Calculated properties

| Formula | Symmetry | Case | Functional | Remark | Result | experimental value |
|---|---|---|---|---|---|---|
| SrPd2Bi2 | P21/m | - | DFT (r2SCAN) | - | net magnetization 0.00 Bohr magnetons per atom | - |
| V3Te4 | C2/m | - | r2SCAN+rVV10 | the magnetic order is undecided | net magnetization 0.00 Bohr magnetons per atom | - |
| B2 CuSc | - | - | DFT (r2SCAN) | - | density 5.32 g/cm^3; energy relative to competing phases -36 meV atom⁻¹; cohesive energy (E_coh) 4.23 eV per atom; DOS(EF) 0.62 per eV per atom | - |
| HoFe3B2 | P6/mmm | - | r2SCAN+rVV10 | - | density 8.52 g/cm^3; energy relative to competing phases 78 meV atom⁻¹; DOS(EF) 0.44 per eV per atom | - |
| wolframite-type ScNbO4 | P2/c | - | an optimally tuned hybrid with spin-orbit coupling | - | theoretical band gap Eg 5.56 eV | band gap = 4.8 eV (monoclinic wolframite-type, powder, UV-vis diffuse reflectance) |
| TiZr3Ge4O12 | Pm | - | hybrid DFT (HSE06) | - | electronic dielectric constant 4.61; min. optical phonon freq. (Γ point) 80 cm-1; highest Γ-point phonon frequency including LO–TO splitting 786 cm-1 | - |
| Cu3Y4Sb8 | P-4m2 | NSP calculation | r2SCAN+rVV10 | - | formation enthalpy -0.76 eV per atom | - |
| Ti2LuNaO6 | Pmn2_1 | - | DFT (r2SCAN) | - | average volume per atom 10.8 Å³ per atom | - |
| RuTiO4 | Cmmm | - | DFT (r2SCAN) | - | density 5.59 g/cm^3; energy relative to competing phases 62 meV atom⁻¹; cohesive energy (E_coh) 5.92 eV per atom; DOS(EF) 0.10 per eV per atom | - |
| ZrSi2O6 | C2/c | - | r2SCAN, of the electrons alone, at long wavelengths | - | refractive index anisotropy (Δn) 0.058; index of refraction (n) 1.729 | - |
| Cd7Rb3 | Cmmm | - | phonons alone in r2SCAN, at 300 K | - | conduction-electron mean free path at 300 K calculated with r2SCAN plus any correction for spin-orbit interaction 2.3 nm; ρph(300 K) from r2SCAN with any SOC correction 119.05 μΩ-cm | - |
| Ga3Y5 | P6_3/mcm | (21-32)-oriented surface | DFT (r2SCAN) | - | surface formation energy 1.17 J/m^2 | - |
| GaInS3 | P6_1 | - | r2SCANh | - | net magnetization 0.00 Bohr magnetons per atom | - |
| NiInSb | F-43m | (110) surface, no spin | DFT (LDA) | - | work function φ 4.63 eV | - |
| ZnBaCl4 | Pnna | - | a calculation of effective masses (r2SCAN on HSE06's structure, without spin-orbit coupling) | - | splitting between the spin-up and spin-down conduction band minima 0.00 eV; splitting between the lowest and next conduction bands at the conduction band minimum 0.66 eV; minimum splitting between the top two valence bands near the VBM 0.00 eV; smallest principal effective mass of holes 4.71 m_e; effective hole mass mh* along the direction of largest mass 6.22 m_e; absolute VBM offset between spin channels 0.00 eV | - |
| Zr2Sb3 | R-3 | - | Meep, on r2SCAN | - | image contrast of the mask's dense lines 94.0 %; reticle-induced offset in best focus between two pitches 7.9 nm | - |
| Al2Y5O2 | Imma | - | DFT (r2SCAN) | - | modulus of rigidity 34 GPa; elastic modulus 89 GPa | - |
| NdPtGe | I41md | (110) surface | DFT (r2SCAN) | - | surface formation energy 1.14 J/m^2 | - |
| PrZnGa3 | I-4m2 | - | DFT (r2SCAN) | - | formation enthalpy -0.54 eV per atom | - |
| TiHf3C4 | R-3m | - | DFT (r2SCAN) | - | energy width of the hyperbolic regime 0.00 eV; metric chroma (C*) 4; L* value 71; a* value 2; CIELAB yellow-blue coordinate b* 3; minimum plasma energy over polarizations 3.68 eV | - |
| orpiment (As2S3) | P2_1/c | temperature: 300, mass of: S, mass: 79.0 | Boltzmann equation in r2SCAN+rVV10, with S's mass set to 79 | - | orientation-averaged phonon thermal conductivity at 300 K from the Boltzmann transport equation using r²SCAN and a modified mass for one element 2.60 W m⁻¹ K⁻¹; lattice thermal conductivity along the most conductive direction at 300 K (BTE, r2SCAN, atomic mass of one element changed) 4.82 W m⁻¹ K⁻¹; minimum over directions of the lattice thermal conductivity κl at 300 K from r2SCAN Boltzmann transport with mass substitution on one element 0.71 W m⁻¹ K⁻¹; ratio of maximum to minimum directional lattice thermal conductivity at 300 K from the Boltzmann transport equation with r2SCAN and an altered atomic mass for one element 6.77; isotopically pure average lattice thermal conductivity at 300 K (r2SCAN, BTE, one element's mass changed) 2.62 W m⁻¹ K⁻¹; average phonon linewidth-to-frequency ratio at 300 K from the r2SCAN Boltzmann transport equation with the mass of one element modified 1.05 % | - |
| RuMo2Se4 | P1 | - | r2SCAN+rVV10 | - | modulus of rigidity 33 GPa; elastic modulus 81 GPa | - |
| MoSi2-type Al2Os | - | - | DD-RSH-CAM with spin-orbit coupling | - | theoretical band gap Eg 0.82 eV | - |
| Tm2O2(CN2) | P-3m1 | - | r2SCAN+rVV10 | - | density 7.43 g/cm^3; energy relative to competing phases -63 meV atom⁻¹ | - |